First-principles data

- Na3SI in Pm-3m, started as Pm-3m: DFT (PBE) computed smallest direct gap 2.480 eV
- LiGeTaO5 in C2/c, -1.2% uniaxial strain along [010]: DFT (PBE) computed smallest direct gap 3.742 eV
- wurtzite GaN, +1% uniaxial strain along [11-20]: GW (G0W0@PBE) computed smallest direct gap 2.653 eV [experiment: unstrained GaN (hexagonal, P63mc): band gap 3.4 eV]
- Al4PAs3 in P-43m, -1% uniaxial strain along [001]: GW (G0W0@PBE) computed smallest direct gap 1.818 eV
- WMoO6 in P21, No. 4, -1.5% uniaxial strain along [010]: PBE0@PBE computed smallest direct gap 3.573 eV
- BN in Fmm2, No. 42: rev-vdW-DF2 computed smallest direct gap 4.497 eV [experiment: BN (hexagonal (layered), P63/mmc): smallest direct gap 6.42 eV (film, 300 K, photocurrent excitation spectroscopy)]
- Y2O3 in P42/mcm, No. 132: DFT-LDA computed smallest direct gap 0.432 eV [experiment: Y2O3 (Ia-3): band gap 5.6 eV (approximate)]
- GeSiO4 in C2/m, No. 12, at 1.5 GPa: r²SCAN+D3(BJ) computed smallest direct gap 3.804 eV
- GaAl2B2As5 in Imm2, No. 44: mBJ computed smallest direct gap 1.023 eV
- GeSi7 in P-43m, No. 215: hybrid DFT (HSE06) computed smallest direct gap 1.005 eV
- SrTiO3 in P63/mmc, No. 194: B3LYP computed smallest direct gap 3.540 eV [experiment: SrTiO3 (Pm-3m): smallest direct gap 3.74 eV (photoelectrolysis quantum efficiency)]
- WMo3S5Se3 in Pm, No. 6, +3% uniaxial strain along [010], other dimensions held: GFN1-xTB (tight binding) (remark: doubtful: it relaxed to a cell whose proportions differ from the given one's by over 8%) computed smallest direct gap 1.286 eV
- WMoTe4, sheet, +6% uniaxial strain along a shortest lattice vector: PW91 computed smallest direct gap 0.846 eV
- 4H-SiC, +1% uniaxial strain along [11-20]: HSE03 computed smallest direct gap 4.159 eV [experiment: unstrained SiC (3C, F-43m): smallest direct gap 6.0 eV (298 K)]
- LiBiO3 in R-3c, No. 167: r²SCAN+rVV10 computed smallest direct gap 0.830 eV [experiment: LiBiO3 (Pccn): band gap 1.63 eV]
- KLuS2 in R-3m, No. 166: PBE0@PBE computed smallest direct gap 4.974 eV
- MgLu2O4 in I4/mmm, No. 139, at 6 GPa: AM05 computed smallest direct gap 3.639 eV
- SnSiO4 in Cmmm, No. 65: hybrid DFT (HSE06) computed smallest direct gap 3.684 eV
- normal spinel Mg2TiO4 in Fd-3m, No. 227: GLLB-SC computed smallest direct gap 7.095 eV
- HfMoO5 in I4mm, No. 107: DFT (PBEsol) computed smallest direct gap 0.937 eV
- Ag3YBr6 in Fm-3m, No. 225, on the lattice of Na3YBr6: DFT (PBEsol) computed smallest direct gap 0.837 eV
- W3MoTe8 in P-6m2, No. 187, -1.5% biaxial strain in the (0001) plane: r²SCAN+rVV10 computed smallest direct gap 1.107 eV
- GaAlAsP in Pm, No. 6, -3% uniaxial strain along [010]: GLLB-SC computed smallest direct gap 2.016 eV
- cristobalite-like BAsO4: DFT (PBE) computed smallest direct gap 4.730 eV